Calculated properties

Formula & Symmetry & System & Theory & Mean atomic volume [A^3/atom] & measured \\
\hline
B₅₆Mg₈N & Pmm2 & non-spin-polarized & r2SCAN meta-GGA & 7.9 & - \\
CuSn₃Zr₅ & P6₃/mcm & - & r²SCAN+rVV10 & 20.9 & - \\
CuGa₃Hf₂ & Cm & - & r2SCAN meta-GGA & 16.4 & - \\
As₇FeIn₂₄Te₂₄ & Cm & - & r²SCAN+rVV10 & 33.4 & - \\
BaMg₆Si₂ & P4/mmm & - & r2SCAN meta-GGA & 23.4 & - \\
Pd₃Se₂ & R32 & - & r2SCAN meta-GGA & 18.9 & - \\
Ga₈In₇Sb₁₆Ti & I4̄2m & - & r²SCAN+rVV10 & 31.3 & - \\
AgScSe₂ & R3m & - & r²SCAN+rVV10 & 23.4 & - \\
Hf₃Sb & I4̄ & - & GGA-PBEsol & 21.7 & - \\
CaIn2P2 & P63/mmc & - & r²SCAN+rVV10 & 24.5 & volume = 24.39 Å³/atom (90 K, diffraction) \\
LiSbO3 & Pnna & - & r2SCAN meta-GGA & 10.8 & volume = 10.78 Å³/atom (diffraction) \\
Pd₃Sc₅ & P4/mmm & - & r2SCAN meta-GGA & 19.5 & - \\
Pd₇Se₂ & P2₁/c & - & GGA-PBEsol & 15.3 & volume = 15.45 Å³/atom (diffraction) \\
CaHf₄Se₈ & R3̄m & - & r²SCAN+rVV10 & 25.4 & - \\
TlAgS & Pnma & - & HSE06 hybrid DFT & 25.2 & - \\
C₄NbTa₅ & C2/m & - & r2SCAN meta-GGA & 12.9 & - \\
Zr4BN3 & Pm-3m & - & r2SCAN meta-GGA & 12.6 & - \\
Mn & Im3̄m & - & r2SCAN meta-GGA & 14.9 & Mn (I-43m): volume = 12.20 Å³/atom (diffraction) \\
NaO₆Si₂Tb & P1̄ & - & r²SCAN+rVV10 & 13.9 & - \\
Mg7CrO2(O2)7 & P1 & - & r2SCAN meta-GGA & 9.4 & - \\
P₃Pd₂Sr₃ & Cmcm & - & r2SCAN meta-GGA & 22.7 & - \\
CaCdF₈NaY & Pmmm & - & r2SCAN meta-GGA & 13.1 & - \\
Ca₂InO₆Ta & P2₁/c & - & r2SCAN meta-GGA & 12.5 & - \\
Sc2MgN & P63/mmc & - & r2SCAN meta-GGA & 17.8 & - \\
Au₄Cr & I4/m & - & r²SCAN+rVV10 & 16.8 & - \\
sigma-AlNb₂ & - & - & r2SCAN meta-GGA & 17.1 & - \\
BeCdP₄Sn₂ & I4̄2m & - & HSE06 hybrid DFT & 22.3 & - \\
In₃MoO₇ & P2₁ & - & r²SCAN+U & 12.1 & - \\
CuGaTm & Pnma & - & r2SCAN meta-GGA & 18.0 & - \\
Al₃HoPd₂ & P6/mmm & - & r2SCAN meta-GGA & 17.3 & - \\
VBO4 & I-4 & - & HSE06 hybrid DFT & 14.6 & - \\
AlNY₃ & Pm3̄m & - & r²SCAN+rVV10 & 21.5 & - \\